First-principles data

Q: What does PET-MAD-S 1.6 (machine-learned potential) give for tetragonal perovskite TiPbO3 (-0.8% (110) biaxial strain)?
A: The V/N is 12.9 Å3/atom.
Experiment gives unstrained TiPbO3 (P4mm) a volume of 12.68 Å³/atom (298 K, diffraction).

Task: estimate the PET-OMat-S (machine-learned potential) result for NiMo6S8 (space group R-3, No. 148) (under 4 GPa).
Answer: V/N 17.0 Å3/atom